Simulation summary

HSE06@PBE gives the (11-20) surface of GaAlO3 (R3c) (t_film = 9.9 Å) an ionization potential of 8.4 eV.

PBE0@PBE predicts that a (110)-oriented film of aluminium arsenide (AlAs) (thickness ≈ 8 Å) has an ionization potential of 6.1 eV.

r²SCAN gives the (11-20) surface of Ge5Si2C (P3m1) (3.8 Å film) an ionization potential of 5.2 eV.

rev-vdW-DF2 predicts that a nanosheet of orthorhombic germanium(II) sulfide (Pnma) (layer count 4) has an ionization potential of 5.1 eV. As measured, GeS (orthorhombic layered, Pnma) has an ionisation energy of 5.74 eV (XPS).